Computed values

When PbCaHf2O6 (P4/mmm) (at p = 3 GPa) is calculated with PBE, the calculated energy gap is 3.22 eV.

When MgCd2ZnO4 (Pm) (+1.2% biaxial strain in the (001) plane) is calculated with PBE+D4, the calculated energy gap is 0.59 eV.

When LaYAl2O6 (R32) ((10-10) biaxial strain, ε = +0.75%) is calculated with PBE0@PBE (remark: doubtful: the cells may differ in a second way, such as a distortion that only some of them made, so their differences needn't come from the stated change), the calculated energy gap is 6.90 eV.

When ZnS (P6_3/mmc) is calculated with LDA, the calculated energy gap is 0.30 eV. As measured, ZnS (sphalerite, F-43m) has a band gap of 3.6 eV (at Γ).

We ran PBE on 24R-SiC and found that its calculated energy gap is 1.73 eV. Measurements on it find a band gap of 2.73 eV (24R, 8 K, exciton energy gap).

We ran GW (G0W0@LDA) on SnO2 (P4_2/nmc) (cell parameters taken from ZrO2) and found that its calculated energy gap is 2.07 eV. Experimentally, unstrained SnO2 (P42/mnm) has a band gap of 3.6 eV (300 K, optical).

We ran HSE06 on ordered Sn0.5Ge0.5Se0.5Te0.5 (Pmm2) ((001) biaxial strain, ε = +0.75%) (remark: doubtful: the step to a band edge, which was taken from another method's bands, may not hold here) and found that its calculated energy gap is 0.00 eV.

We ran HSE06@PBE on PdPtS4O10 (P-1) (cell parameters taken from PdPtSe4O10) and found that its calculated energy gap is 2.47 eV.